Q: What does rVV10 give for a neutral Nb-on-W antisite defect (Nb_W) in NbWSe₂Te₂ [P-6m2] (24-atom host supercell) (remark: doubtful: the average over energy may be far from the value at the Fermi level itself, and can even change the other way)?
A: The density of electronic states g(E) within roughly 0.4 eV on either side of the Fermi level is 0.639 states/eV per atom.

Q: What does GGA-PBEsol give for sphalerite-type cadmium selenide(1 1 0) (8.6 Å thick film)?
A: The VBM depth below vacuum is 5.70 eV.
In the lab, CdSe (wurtzite, P63mc) shows an ionisation energy of 6.62 eV ((110) face, photothreshold).

Q: What does PET-MAD-S 1.6 (machine-learned potential) give for a neutral Ru monovacancy (V_Ru) in LaAlRu [Imma] (+2.25% biaxial strain in the (001) plane of the ordered structure, 24-atom supercell, referenced to the pure elements)?
A: The energy of formation is 0.97 eV.

Task: estimate the GGA-PBE result for a substitutional Ge impurity at the As site (Ge_As) in B₂SbAs [P-4m2] (25% Ge doping).
Answer: cell length a 3.581 Å, lattice constant c 5.037 Å, ⟨d_NN⟩ (dopant site, 4-fold coordination) 2.129 Å and change in cell volume per atom 0.065 %

Task: estimate the PBE+D3(BJ) result for a neutral S vacancy (next to 3 Ta) in TaWS2Se2 [P3m1] (24-atom cell) (remark: doubtful).
Answer: density of electronic states g(E) within roughly 0.4 eV on either side of the Fermi level 0.328 states/eV per atom

Task: estimate the GGA-PBEsol result for YSc₂InN₄(1 0 0) [I-4m2] (9.3 Å thick film).
Answer: computed electronic band gap 0.98 eV

Task: estimate the HSE06@PBE result for the (10-10) surface of MgZnO2 [R-3m] (3.5 Å film).
Answer: VBM depth below vacuum 6.83 eV

Task: estimate the GGA-PBE result for a neutral Pd monovacancy (V_Pd) in palladium diselenide [Pa-3] (Se-rich limit, 24-atom supercell).
Answer: energy of formation -0.01 eV

Task: estimate the GGA-PBEsol result for a substitutional Pb impurity at the Ga site (Pb_Ga) in gallium phosphide (1 out of 16).
Answer: computed largest spacing between adjacent energy levels near the Fermi level 0.719 eV and computed HOMO-LUMO energy gap ΔE_HL 0.000 eV
Measurements on undoped GaP (F-43m) find a band gap of 2.26 eV (300 K).

Task: estimate the PBE+D3(BJ) result for a sheet of TaAsBr [R3m] (1-layer-thick film).
Answer: cleaving energy 0.63 J/m2

Q: What does GGA-PBE give for CuCrGe₂O₆ [R3]?
A: The cell length a is 5.026 Å and the lattice constant c is 13.94 Å.

Task: estimate the PET-MAD-S 1.6 (machine-learned potential) result for Ge₅STe₄ [Cm] (remark: without LO-TO splitting).
Answer: highest phonon wavenumber at q = 0 (without LO–TO splitting) 252 cm⁻¹